Calculated properties

Crystal & Space group & Theory & Net magnetic moment [μB/atom] & observed \\
\hline
manganese antimonate & P321, no. 150 & r2SCAN+U & 0.00 & saturation moment per atom 0.5444 μB (trigonal chiral layered, powder, in a saturating field, 2.4 K, pulsed-field magnetisation) \\
F4 Lu1 Rb1 & Cmcm, no. 63 & HSE06 & 0.00 & - \\
Cl1 F2 Na1 & R$\bar{3}$m, no. 166 & r2SCAN+rVV10 & 0.00 & - \\
Ir1 Ni1 Sb2 Sr1 & P4/nmm, no. 129 & r²SCAN & 0.00 & - \\